First-principles data

B3LYP predicts that Ge3Si (R3m) (+2.4% shear strain between [0001] and [11-20]) has a calculated min. direct gap of 1.342 eV.

DFT-PBEsol gives zincblende SnGe a compression modulus of 52 GPa.

DFT-r2SCAN gives a free-standing 2D crystal of WMoO6 (εxx = +2.4%, other strain components zero, x ∥ shortest lattice vector) a calculated energy band gap of 1.41 eV.

DFT (LDA) predicts that magnesium tin nitride (P3m1) has a formation energy of -0.49 eV per atom.

PW91 gives Sn4SSeTe2 (Pm) a calculated energy band gap of 0.58 eV.

DFT-HSE06 gives LaGa2BO6 (R32) a calculated min. direct gap of 3.063 eV.

DFT-PBEsol predicts that LaAu3SiAl (P2/m) (uniaxial [100] strain of -3%) has a mean atomic volume of 18.8 Å³/atom.

rSCAN gives NbAu (P4/mmm) a D(E) averaged from about 0.2 eV below to about 0.2 eV above EF of 0.938 states/eV per atom and a Fermi-surface average of vF of 5.366 10⁵ m/s.

PET-OMat-S (machine-learned potential) predicts that zinc manganite (I4_1/amd) (uniaxial [001] strain of -2.4%) (remark: not the ground state) has a mean atomic volume of 11.2 Å³/atom. When unstrained ZnMn2O4 (I41/amd) is measured, the volume is 10.80 Å³/atom (diffraction).

DFT-PBEsol predicts that HfMo3N4 (P-3m1) has a mean atomic volume of 10.2 Å³/atom.

PET-OMat-S (machine-learned potential) gives Cu2Ta2P3Cl3 (Amm2) a mean atomic volume of 18.2 Å³/atom.

rev-vdW-DF2 gives SnGe3Te4 (Pm) a formation energy of -0.11 eV per atom.

PET-OMat-S (machine-learned potential) gives PtNiGa2 (P4/mmm) a formation energy of -0.40 eV per atom.

DFT-PBEsol predicts that AgNi3Al4 (P4/mmm) has a mean atomic volume of 12.8 Å³/atom.

SevenNet-0 (machine-learned potential) predicts that Fe2Co3Ag3 (P4mm) has a formation energy of 0.21 eV per atom.

r²SCAN+D3(BJ) gives TaNbC2 (R-3m) (+3% biaxial strain parallel to (0001)) a D(E) averaged from about 0.2 eV below to about 0.2 eV above EF of 0.341 states/eV per atom, a Fermi-surface average of vF of 7.510 10⁵ m/s, a ΔE vs. the undeformed cell of 38.26 meV atom⁻¹ and a half-trace of the in-plane stress tensor (compression negative) of 17.65 GPa.